DFT results

Compound & Symmetry & System & Theory & Calculated E_gap [eV] & experimental value \\
\hline
LaAlO3 & P-6m2 & - & r2SCAN & 2.11 & LaAlO3 (R-3c): band gap = 5.6 eV (single crystal, optical measurement) \\
cubic Hf3SiN4 & Pm-3m, no. 221 & - & PBEsol & 0.00 & - \\
InTe & Fm-3m & -2% biaxial strain in the (111) plane & vdW-DF-C09 & 0.00 & unstrained InTe (I4/mcm): band gap = 0.22 eV (polycrystal, optical absorption) \\
zinc-blende InP & F-43m & -0.75% biaxial strain in the (001) plane & LDA & 0.44 & unstrained InP (sphalerite, F-43m): band gap = 1.3 eV \\
cubic MoCu2Al & F-43m, no. 216 & - & PBEsol & 0.00 & - \\
GaAlN2 & R-3m & +2% biaxial strain in the (11-20) plane & HSE06@PBE & 3.15 & - \\
tetragonal ordered InP0.5As0.5 & P-4m2, no. 115 & - & GW (G0W0@PBE) & 0.59 & - \\
antifluorite Na2Se & Fm-3m & - & HSE06@PBE & 2.93 & - \\